| formula | symmetry | system | theory | remark | result | experimental value |
|---|---|---|---|---|---|---|
| Pd2CuAu | P4/mmm | - | GGA-PBEsol | - | calculated energy band gap 0.00 eV | - |
| Ga4Se3Te3 | Cm | - | HSE06+D3 | - | volume per atom 28.0 Å³ per atom | - |
| GaAl2As2Sb | I-4m2 | - | PBEsol on HSE06 bands + spin-orbit coupling | - | directionally averaged electron mobility at 300 K 714.3 cm2/V·s; electron mobility perpendicular to the c axis at 300 K 784.6 cm2/V·s; mobility of electrons parallel to the c axis at T = 300 K 573.8 cm2/V·s; hole mobility μh at 300 K (averaged over directions) 568.0 cm2/V·s; μh in the basal plane at 300 K 668.9 cm2/V·s; hole mobility parallel to c at T = 300 K 366.2 cm2/V·s | - |
| BeZn5S4Se2 | P3m1 | - | GGA-PBEsol | - | volume per atom 19.3 Å³ per atom | - |
| YGa6AlN8 | P-42m | - | LDA | - | calculated energy band gap 1.76 eV | - |
| B2 VRu | Pm-3m | - | PET-OMat-S (machine-learned potential) | - | volume per atom 13.6 Å³ per atom | volume = 13.37 Å³/atom (diffraction) |
| KNaMg2Ge4O10F2 | C2/m | - | HSE06 | - | calculated energy band gap 5.37 eV | - |
| MgBeGe2As4 | I-4 | on the lattice of MgBeSn2As4 | PET-OMAD-S (machine-learned potential) | without LO-TO splitting | highest phonon wavenumber at q = 0 (without LO–TO splitting) 413 cm-1 | - |
| GaAl2Sb3 | C222 | - | r²SCAN | - | mass per unit volume 4.623 g/cm3; avg. NN distance rNN 2.666 angstrom; lattice constant a 6.164 angstrom; length of lattice vector b 18.49 angstrom; cell length c 6.164 angstrom; mean distance d_avg of the 4 nearest atoms from the Sb site 2.669 angstrom | - |
| TiPd7 | I4/mmm | (100) plane strained biaxially by -1.2% | r²SCAN | - | volume per atom 14.8 Å³ per atom | - |
| Sr3BrCl5 | Amm2 | - | r²SCAN | - | formation energy from the elements -2.78 eV per atom | - |
| CdBi4Sb4Se | R3m | keeping the CdIn4Sb4Se lattice | GGA-PBEsol | - | lowest zone-centre optic mode frequency (negative when imaginary) -32.26 cm-1 | - |
| ordered P2Se0.75S0.25 | P1 | - | r²SCAN+D3(BJ) | - | frequency of the highest optical mode at Γ in the computed cell 506.7 cm-1; P2Se–P2S mixing energy (C2/m endmembers as reference) 0.334 meV atom⁻¹ | - |
| Y5N4 | R-3m | - | rev-vdW-DF2 | - | density of electronic states g(E) within roughly 0.2 eV on either side of the Fermi level 0.269 states/eV per atom | - |
| Mg2BeCdS4 | R3m | - | GGA-PBEsol | - | volume per atom 20.9 Å³ per atom | - |
| CsKNa2Te2 | P4mm | (110) biaxial strain, ε∥ = +2.4%, ε⊥ = 0 | HSE06 | - | calculated minimum direct energy gap 2.567 eV; elastic strain energy 4.822 meV atom⁻¹; mean in-plane stress (negative in compression) 0.781 GPa | - |